Computed values

| Crystal | Symmetry | Method | Result | experiment |
|---|---|---|---|---|
| BeZnS2 | No. 26 | r²SCAN | direction-averaged lattice contribution to the thermal conductivity at 300 K 22.26 W/m·K; average κ_L at 300 K (isotopically pure) 23.61 W/m·K | - |
| MgMnCu4Si2S8 | No. 6 | PBEsol | K_0 85 GPa | - |
| Sr2CuZn | No. 160 | optPBE-vdW | density of states within about 0.2 eV of the Fermi energy 0.680 states/eV per atom; mean Fermi velocity ⟨v_F⟩ 4.922 10⁵ m/s | - |
| SrGa4 | I4/mmm | PET-MAD-S 1.6 (machine-learned potential) | cell volume per atom 20.8 Å³/atom | volume 21.19 Å³/atom (diffraction) |